* Sr3Pt2S7 (C2/m), at 1 GPa: PBEsol calculated band gap Eg 0.00 eV
* CdTe (P6_3/mmc): PBE (remark: doubtful) DOS near EF (about ±0.2 eV) 0.212 states/eV per atom
* PbSi4Ge5 (I-4m2), -1% biaxial strain in the (001) plane: PBE calculated band gap Eg 0.00 eV
* CsCl-type AuLi: PBEsol D_calc 11.59 g/cc, length of lattice vector a 3.080 angstrom
* Sc2AlN3 (I4/mmm), -1.2% biaxial strain in the (110) plane: LDA atomic volume 10.0 Å^3/atom
* InGa2As3 (P3m1): PBEsol (remark: doubtful) C44 30.75 GPa, Poisson's ratio from the Hill-averaged bulk and shear moduli 0.284, Vickers hardness (empirical model) 4.784 GPa, polycrystalline longitudinal elastic wave velocity vl 4.412 km/s, polycrystalline shear wave velocity 2.421 km/s, elastic Debye temperature θD 276.6 K
* InGaP2 (Cm), +1.5% uniaxial strain along [100], other dimensions held: PBE average nearest-neighbor distance 2.446 angstrom, smallest first-neighbour distance of phosphorus 2.368 angstrom, maximum first-shell bond length around phosphorus 2.580 angstrom
* Zn5S3Se2 (R3m): PBEsol formation energy per atom -0.74 eV atom⁻¹
* NbWTi2O8 (Immm): r²SCAN atomic volume 11.0 Å^3/atom
* InAlP2 (Cm): PW91 (remark: doubtful: it includes the strain energy of another functional's geometry) formation energy per atom -0.44 eV atom⁻¹
* InBNP (P3m1), at 5 GPa: PBE isotropic shear modulus μ (Hill approximation) 74.94 GPa, Hill-averaged Young's modulus 192.2 GPa, C11 260.4 GPa, C12 82.39 GPa, C13 64.53 GPa, C33 393.7 GPa
* InAlGa2As2Bi2 (Pm): PBEsol lowest Γ-point phonon frequency excluding acoustic modes (imaginary reported as negative) 28.32 cm-1
* ZrSi3O8 (C2/m): PBE formation energy per atom -2.68 eV atom⁻¹
* Cd3SbAs (Cmme): PBEsol DOS near EF (about ±0.2 eV) 0.272 states/eV per atom
* In4TeSe2S (P3m1): PET-MAD-S 1.6+D3(BJ) (machine-learned potential) formation energy per atom -0.62 eV atom⁻¹
* Sr2Pd2In (C2/c), +1.5% biaxial strain in the (100) plane: SevenNet-0 (machine-learned potential) strain energy per atom 1.699 meV/atom, mean biaxial stress (tension positive) 0.691 GPa
* TaSi3C4 (P3m1): PET-MAD-S 1.6 (machine-learned potential) C44 104.3 GPa, Poisson's ratio from the Hill-averaged bulk and shear moduli 0.226, polycrystalline longitudinal elastic wave velocity vl 8.271 km/s, polycrystalline shear wave velocity 4.923 km/s, elastic Debye temperature θD 723.5 K
* Li6SbBi (R-3m), +0.5% biaxial strain in the (0001) plane: PBE electron band mass 0.33 m0
* Re2SSe2Te (P3m1): rVV10 D_calc 8.874 g/cc, average nearest-neighbor distance 2.545 angstrom, length of lattice vector a 3.382 angstrom, cell parameter along the c axis 13.04 angstrom, mean first-shell distance ⟨R⟩ for the Re site 2.502 angstrom
* LiBiV4O12 (P-1): CHGNet 0.3.0+D3(BJ) (machine-learned potential) atomic volume 11.9 Å^3/atom
* CsCl-type CuZr, +1.5% biaxial strain in the (111) plane: EAM (force field) strain energy per atom 5.507 meV/atom, mean biaxial stress (tension positive) 3.399 GPa
* NaSH (Pbcm): PBE0@PBE calculated smallest valence-to-conduction band gap at the same k-point 5.013 eV
* Fe2Pt3Ni3 (Cmmm), +3% uniaxial strain along [010]: EAM (force field) strain energy per atom 3.029 meV/atom, σ (uniaxial, tension positive) 2.730 GPa
* LaLuSc2O6 (P4/mmm): PBEsol atomic volume 12.7 Å^3/atom
* CrMoN2 (P3m1), -1.5% biaxial strain in the (0001) plane: PBEsol DOS near EF (about ±0.2 eV) 0.520 states/eV per atom, strain energy per atom 9.946 meV/atom, mean biaxial stress (tension positive) -11.99 GPa
* L12 FeNi3 (Pm-3m): PBEsol DOS near EF (about ±0.2 eV) 0.748 states/eV per atom, ⟨vF⟩ 3.256 10⁵ m/s, DOS spin polarization near EF -59.19 %, maximum local spin moment 2.917 Bohr magnetons [experiment: ordered moment 2.75 μB (for Fe, neutron diffraction)]
* Nb: LDA (remark: doubtful) DOS near EF (about ±0.2 eV) 1.437 states/eV per atom
* PbCaTi2O6 (P4/mmm): r²SCAN (remark: doubtful) electron band mass 0.67 m0
* Sn2P (I4_1/amd): MACE-MPA-0 (machine-learned potential) (remark: without LO-TO splitting) top zone-centre optical mode 231 cm-1
* IrPt2Ni5Si8 (Pm): r2SCAN+rVV10 DOS near EF (about ±0.4 eV) 0.246 states/eV per atom
* body-centered cubic Ag: PBE ⟨vF⟩ 13.70 10⁵ m/s
* Sr2V4O9F2 (C2/m): PBE+U length of lattice vector a 14.71 angstrom, b 3.889 angstrom, cell parameter along the c axis 10.11 angstrom, conventional-cell β 133.0 degrees